Computed values

We ran HSE12s on Ca3N2 (C2/m) and found that its calculated bandgap energy is 2.44 eV. When Ca3N2 (α, anti-bixbyite, Ia-3) is measured, the band gap is 1.55 eV.

We ran HSE on Ca₂Bi₃(010) (No. 12) (9.0 Å thin film) and found that its calculated bandgap energy is 0.00 eV.

When LaYTaNbO₈ (No. 5) is calculated with evGW0@r2SCAN, the calculated bandgap energy is 5.87 eV.

When a sheet of Hf₄ZrS₈Te₂ (No. 12) (1 ML) is calculated with vdW-DF2 (remark: doubtful: the gap is so narrow that the bands may be crossed or inverted), the calculated bandgap energy is 0.14 eV.

We ran HSE on Mg₂HgZnTe₄(112̄0) (No. 156) (11.2 Å thin film) and found that its calculated bandgap energy is 2.19 eV.

When the (11-20) surface of Ag3Al (P-6m2) (7.2 Å film) is calculated with HISS, the calculated bandgap energy is 0.00 eV.

When the (010) surface of BiSb3Te6 (P21/m) (8.5 Å film) is calculated with HISS, the calculated bandgap energy is 1.09 eV. In experiments on bulk BiSb3Te6 (alloy, R-3m), the band gap is 0.17 eV (FTIR absorption edge).

When Pb5SSe4 (Immm) is calculated with HSE, the calculated bandgap energy is 0.79 eV.

When CeBr₃ (cerous bromide) (No. 176) is calculated with HSE (remark: doubtful: the run may have ended in a false, metastable or unconverged electronic or spin state), the calculated bandgap energy is 3.73 eV. In experiments on CeBr3 (P63/m), the optical gap is 3.6 eV (film, lowest absorption peak).

When V₃W₂Al(110) (No. 123) (8.8 Å thin film) is calculated with HISS, the calculated bandgap energy is 0.00 eV.

When RaRhF₆(112̄0) (No. 166) (11.4 Å thin film) is calculated with HSE, the calculated bandgap energy is 1.67 eV.

We ran HISS+SOC on Sc4CBi2 (I4/mmm) and found that its calculated bandgap energy is 0.00 eV.

We ran B3LYP on Ga8Sb7P (P3m1) and found that its calculated bandgap energy is 0.76 eV.

When ordered K₀.₇₅Na₀.₂₅H (No. 221) is calculated with GW (G0W0@PBE), the calculated bandgap energy is 4.63 eV.

We ran GGA-PBEsol on HfTiCu2Si4 (P4mm) and found that its calculated bandgap energy is 0.00 eV.

We ran SCAN on Pb₂SnSSe₂(100) (No. 44) (6.3 Å thin film) and found that its calculated bandgap energy is 0.47 eV.

We ran HISS on CrCu8 (I4/mmm) and found that its calculated bandgap energy is 0.00 eV.

When a (110) film of Ir₄Co₅ (film thickness ~11 Å, {100}-oriented with respect to the parent cubic axes, Ni in place of the outermost Co) is calculated with GGA-PBEsol, the calculated bandgap energy is 0.00 eV.

We ran HSE12s on SrCu₂As₂(100) (No. 129) (8.5 Å thin film) and found that its calculated bandgap energy is 0.00 eV. As measured, bulk SrCu2As2 (I4/mmm) has a band gap of 0 eV (a metal, no gap).

When Hf₄Ta₃MoGe₄ (No. 6) is calculated with BEEF-vdW, the calculated bandgap energy is 0.00 eV.

We ran HSE on LaRu₂GeP(100) (No. 107) (8.3 Å thin film) and found that its calculated bandgap energy is 0.00 eV.

We ran OFR2 on Sr₂Ag₃AlSn₄ (No. 115) and found that its calculated bandgap energy is 0.00 eV.

We ran HSE on La₂Pd₂Cu (No. 71) and found that its calculated bandgap energy is 0.00 eV.

We ran GW (G0W0@r2SCAN) on Zn₄SiGe₃O₁₂ (No. 2) and found that its calculated bandgap energy is 4.62 eV.

We ran GGA-PBEsol on Mg₃ZnCd₂S₃Se₃ (No. 8) and found that its calculated bandgap energy is 1.61 eV.

When NbPtS₃Se (No. 6) is calculated with HSE06+D3(BJ), the calculated bandgap energy is 0.00 eV.

When Ca₂BiAs (No. 123) is calculated with HSEsol, the calculated bandgap energy is 0.00 eV.

We ran HSEsol on the (311) surface of IrPt3 (Pm-3m) (11.7 Å film) and found that its calculated bandgap energy is 0.00 eV.

We ran r²SCAN on the (010) surface of FeIr5 (Cm) (5.4 Å film) and found that its calculated bandgap energy is 0.00 eV.

We ran HSE on the (010) surface of WRh5 (Amm2) (6.8 Å film) and found that its calculated bandgap energy is 0.00 eV.

When La₂NiSn₄(110) (No. 38) (8.0 Å thin film) is calculated with r2SCAN+rVV10, the calculated bandgap energy is 0.00 eV.

We ran HSE on Ga₃As₂Sb(110) (No. 36) (8.1 Å thin film) and found that its calculated bandgap energy is 1.83 eV.